Compound, Space group, Case, experimental value, Method, Remark, Result
Ga3AlBAs5, "R3m, no. 160", -, -, GFN1-xTB (tight binding), -, lowest optical phonon at the zone centre (negative if imaginary) 32.26 cm⁻¹
MgTi2O4 spinel, "Fd-3m, no. 227", "(110) biaxial strain, ε = +2%", -, r²SCAN, -, volume 11.0 Å³/atom
Sc3Tl2InTe6, "C2/m, no. 12", -, -, r²SCAN, -, formation energy -1.07 eV/atom
magnesium orthosilicate, "P-3m1, no. 164", "(0001) biaxial strain, ε = +3%", unstrained Mg2SiO4 (Pnma): volume = 10.34 Å³/atom (diffraction), rigid-ion Morse (force field), -, volume 11.3 Å³/atom
HfZnIn, "P63/mmc, no. 194", -, -, r²SCAN+SOC, -, volume 18.9 Å³/atom
LaSb2O4Br, "P4/mmm, no. 123", -, -, vdW-DF-cx, -, mean electron effective mass 0.23 m_e
Zr4Fe4AlGa, C2/m, -, -, HISS, -, computed band gap 0.00 eV
Ge9C, "R3m, no. 160", +1.6% strain applied along the [0001] axis, -, r²SCAN, -, lowest optical phonon at the zone centre (negative if imaginary) 51.33 cm⁻¹
CaCd2Zn2Te5, R3m, -, -, PET-OMAD-S (machine-learned potential), -, volume 33.1 Å³/atom
HfW2AlN4, "P3m1, no. 156", -, -, PBEsol, -, density of states within about 0.2 eV of the Fermi level 0.512 states/eV per atom
hexagonal MnCoGe, P63/mmc, -, -, BEEF-vdW, -, computed band gap 0.00 eV
HfCoNiSi2, "I-4m2, no. 119", -, -, HSE12, -, computed band gap 0.00 eV
WZnAl2, I-4m2, -, -, MS2, -, volume 14.4 Å³/atom
HfCo3Zn2, "P4/mmm, no. 123", -, -, optB88-vdW, -, net magnetic moment 0.00 μB/atom
ordered Zr0.25Ti0.25Hf0.5O2, "Immm, no. 71", -, -, LDA, -, volume 11.7 Å³/atom
Sr2FeTaO6, Fm-3m, -, -, LAK, not the ground state, net magnetic moment 0.50 μB/atom
Zr3Pt4P4, "I-42m, no. 121", -, -, PBEsol, doubtful, static dielectric constant 20.6
cubic zinc sulfide, -, -2% strain applied along the [001] axis, unstrained ZnS (F-43m): highest zone-centre phonon = 277 cm⁻¹ (Raman scattering at room temperature), r²SCAN, without LO-TO splitting, highest zone-center phonon frequency 277 cm-1
Cu2GaGe3, "P-4m2, no. 115", -, -, HSE06, -, density of states within about 0.2 eV of the Fermi level 0.296 states/eV per atom
VHf2S3Se3, "P3m1, no. 156", -, -, rVV10, -, elastic constant C13 13.21 GPa; elastic constant C33 43.82 GPa; elastic constant C44 11.70 GPa; largest spin moment on one atom 1.231 μB; Poisson's ratio (Hill average) 0.249
Mg3Zn2Te5, I-4m2, -, -, HSE06, -, volume 31.8 Å³/atom
SrSn2, Pnma, -, -, r²SCAN, -, volume 33.4 Å³/atom
Rh2ZnIn, P4/mmm, +1% biaxial strain in the (110) plane, -, HISS, -, computed band gap 0.00 eV
HfTi2C3, P-3m1, at 15 GPa, -, AM05, -, density of states within about 0.4 eV of the Fermi level 0.125 states/eV per atom